formula, symmetry, system, experiment, functional, remark, result
NaSr2O6I, Fm-3m, -, -, r2SCAN, -, volume 13.3 Å³/atom
Sn2AuI7 (tin gold iodide), P-1, -, -, SG4, -, volume 36.7 Å³/atom
intermetallic PdPt3Zn4, P4/mmm, -, -, HSE06, -, lowest optical phonon at the zone centre (negative if imaginary) 53.37 cm⁻¹
LaGa6Si (lanthanum gallium silicide), P4/mmm, -, -, HISS, -, volume 19.6 Å³/atom
Mg2Zn4Se4STe, P1, -, -, r2SCAN, -, volume 24.3 Å³/atom
La2Co2O3S2, I4/mmm, -, -, PET-OMat-S (machine-learned potential), not the ground state, bulk modulus 81 GPa
IrPSe, P2_13, -, -, PET-OMat-S (machine-learned potential), -, longitudinal speed of sound in a polycrystal 5.691 km/s; transverse speed of sound in a polycrystal 3.357 km/s; elastic Debye temperature 433.0 K
intermetallic ScAu5, P4/mmm, -, -, PBEsol, -, volume 17.6 Å³/atom
InVO2 (indium vanadium oxide), R-3m, [0001]–[1-100] shear strain: +3%, -, optB88-vdW+U, -, net moment 0.50 μB/atom
intermetallic W2Co3Cu, R-3m, -, -, SevenNet-l3i5 (machine-learned potential), without LO-TO splitting, top optical phonon 392 cm-1
CaZnGe2 (calcium zinc germanide), R-3m, -, -, HSE06, -, density of states within about 0.2 eV of the Fermi level 0.414 states/eV per atom
Ti3C2N, P-3m1, lattice parameters set to Zr3C2N values, -, HSE06, -, density of states within about 0.2 eV of the Fermi level 0.224 states/eV per atom
Hf2ZrIr6Pt3, C2/m, -0.75% biaxial strain in the (001) plane, -, r2SCAN, without LO-TO splitting, top optical phonon 219 cm-1
LuTaO4 (lutetium tantalum oxide), I-4m2, -, "LuTaO4 (M'-type fergusonite, P2/a, P2/c): electronic permittivity 4.18 (ceramic, 300 K, infrared reflectivity fit)", LDA, -, lowest optical phonon at the zone centre (negative if imaginary) 56.48 cm⁻¹; mean electronic relative permittivity 4.596; long-wavelength refractive index (mean over directions) 2.144; birefringence (extraordinary less ordinary index) -0.099
intermetallic La2Rh3Pt, R-3m, -, -, PBEsol, -, density of states within about 0.2 eV of the Fermi level 0.570 states/eV per atom; shear modulus (Hill average) 55.75 GPa; Young's modulus (Hill average) 149.7 GPa; elastic constant C11 240.0 GPa; elastic constant C12 118.7 GPa; elastic constant C13 111.5 GPa
Mg2Zn3STe4, R3m, -, -, MACE-MPA-0 (machine-learned potential), -, volume 29.5 Å³/atom